Cu2HgSnS4 (I-42m): calculated and measured properties

Band gap: calculated: LDA 0.00 eV; LDA+U 0.16 eV; vdW-DF 0.00 eV; N12-SX 0.74 eV; optB88-vdW 0.00 eV; PBE 0.00 eV; r²SCANh+SOC 0.53 eV; rSCAN 0.00 eV; AM05 0.00 eV; PBEsol 0.00 eV; r²SCAN 0.00 eV; r²SCAN+D3(BJ)-ATM 0.00 eV; rev-vdW-DF2 0.00 eV; HSE06 0.74 eV | expt.: 0.9 eV (powder, diffuse reflectance); 0.83 eV (powder, UV/Vis/NIR diffuse reflectance)
Density: calculated: r²SCANh 5.61 g/cm³; PBE 5.417 g/cm³; PBEsol 5.711 g/cm³; HSE06 5.52 g/cm³; r²SCAN+rVV10 5.67 g/cm³; r²SCAN 5.59 g/cm³ | expt.: 5.646 g/cm³ (stannite, 300 K, X-ray)
Melting point: calculated: PBEsol 850.2 K | expt.: 845 °C, or 1118 K (tetragonal, congruent); 1122 K (polycrystal, DTA)
Lattice constant a: calculated: PBE 5.644 Å; r²SCAN 5.589 Å; PBEsol 5.54 Å | expt.: 5.566 Å (stannite, 300 K)
Lattice constant c: calculated: PBEsol 10.88 Å; PBE 11.06 Å; r²SCAN 10.93 Å | expt.: 10.882 Å (tetragonal); 10.844 Å (tetragonal)